Pd$_{2}$PbO$_{3}$ [Cmmm, No. 65]
functional: r²SCAN
mean atomic volume: 14.8 Å^3/atom

zinc-blende boron phosphide
functional: r2SCAN+D3(BJ)
G$_{Hill}$: 178.6 GPa
Young's modulus (Voigt–Reuss–Hill average): 399.1 GPa
elastic stiffness c11: 369.2 GPa
elastic stiffness c12: 75.98 GPa
elastic stiffness c44: 203.8 GPa
experimental value: shear modulus 136 GPa, Young's modulus 362 GPa (polycrystal, nanoindentation), C11 315 GPa (cubic, single crystal, 298 K), C12 100 GPa (293 K), C44 160 GPa (293 K)

cobalt ferrite [Fd$\bar{3}$m, No. 227]
functional: PBEsol
a-axis lattice constant: 8.047 angstrom
calculated density: 5.982 g/cm³
mean nearest-neighbor separation: 1.903 angstrom
minimum distance from Co to its nearest neighbors: 1.892 angstrom
longest Co–X distance (X = first-shell neighbor): 1.892 angstrom
experimental value: a = 8.367 Å (spinel), density 5.29 g/cm³ (spinel, X-ray density)

Mg2ZnCl6 [C2/m], on the lattice of Mg2CdCl6
functional: PBE+D3(BJ)
remark: without LO-TO splitting
highest-frequency Γ mode without LO–TO splitting: 345 cm^-1

SnSi$_{2}$ [Fm$\bar{3}$m, No. 225]
functional: PBEsol
calculated density: 4.288 g/cm³
mean nearest-neighbor separation: 2.802 angstrom
a-axis lattice constant: 6.470 angstrom
minimum nearest-neighbour distance for Sn: 2.802 angstrom

lithium tetrafluoroantimonate [R$\bar{3}$m, No. 166]
functional: SevenNet-0 (machine-learned potential)
G$_{Hill}$: 16.52 GPa
Young's modulus (Voigt–Reuss–Hill average): 43.82 GPa
elastic stiffness c11: 92.86 GPa
elastic stiffness c12: 47.29 GPa
elastic stiffness c13: 26.42 GPa
elastic stiffness c33: 40.00 GPa

SbNbO4 [Cmmm], at 12 GPa
functional: PBEsol
a-axis lattice constant: 6.861 angstrom
unit-cell edge length b: 6.910 angstrom
cell length c: 3.136 angstrom
calculated density: 6.224 g/cm³
mean nearest-neighbor separation: 1.998 angstrom
minimum distance from Nb to its nearest neighbors: 1.922 angstrom
experimental value: SbNbO4 (stibiocolumbite, Pna21) at ambient pressure: density 5.728 g/cm³ (calculated from X-ray cell)

V$_{2}$Mn$_{3}$P$_{4}$ [P6$_{3}$/mmc, No. 194]
functional: PBE
highest spin moment of any atom: 2.810 μB